Simulation summary

ordered AsSbSe1.5Te1.5 [#12]
functional: MACE-MPA-0 (machine-learned potential)
atomic volume: 31 Å³ per atom

galena (PbS)
functional: SCAN
atomic volume: 26 Å³ per atom
lab value: volume = 26.15 Å³/atom (diffraction)

wurtzite ZnS, (0001) plane strained biaxially by +2%
functional: Stillinger-Weber (force field)
atomic volume: 20 Å³ per atom
lab value: unstrained ZnS (P63mc): volume = 19.81 Å³/atom (diffraction)

FePdSi4 [#166], (0001) plane strained biaxially by -0.75%
functional: r2SCAN meta-GGA
atomic volume: 14 Å³ per atom

T2-MgAl2C2, (11-20) plane strained biaxially by -0.8%
functional: DFT (PBEsol)
atomic volume: 11 Å³ per atom
lab value: unstrained MgAl2C2 (P-3m1): volume = 11.49 Å³/atom (298 K, diffraction)

In3N2Sb [#156]
functional: PET-OMat-S (machine-learned potential)
atomic volume: 21 Å³ per atom

TiMoS4 [P-6m2]
functional: GFN1-xTB (tight binding)
remark: doubtful: it relaxed to a cell whose proportions differ from the given one's by over 8%
atomic volume: 18 Å³ per atom

face-centered cubic Ta
functional: MS2
atomic volume: 18 Å³ per atom
lab value: Ta (P-421m): volume = 18.41 Å³/atom (diffraction)

TiMoSSe3 [#156], (0001) plane strained biaxially by -2%
functional: GFN1-xTB (tight binding)
remark: doubtful: it relaxed to a cell whose proportions differ from the given one's by over 8%
atomic volume: 19 Å³ per atom

NaBaZrBiO6 [F-43m]
functional: SevenNet-0 (machine-learned potential)
atomic volume: 15 Å³ per atom

Bi4PO4I [#12]
functional: SevenNet-l3i5 (machine-learned potential)
atomic volume: 20 Å³ per atom

ZnCu2 [I4/mmm]
functional: vdW-DF-C09
remark: doubtful: it relaxed to a cell whose proportions differ from the given one's by over 8%
atomic volume: 12 Å³ per atom

MgScS2I [I-4m2]
functional: DFT (PBEsol)
atomic volume: 26 Å³ per atom

NiCu2 [#225]
functional: MACE-MPA-0 (machine-learned potential)
atomic volume: 14 Å³ per atom

TiO2 [#62]
functional: SevenNet-0 (machine-learned potential)
atomic volume: 17 Å³ per atom
lab value: TiO2 (P42/mnm): volume = 10.40 Å³/atom (diffraction)

Pb2SnHfO6 [R3m], -1.5% uniaxial strain along [11-20]
functional: PET-MAD-S 1.6 (machine-learned potential)
atomic volume: 14 Å³ per atom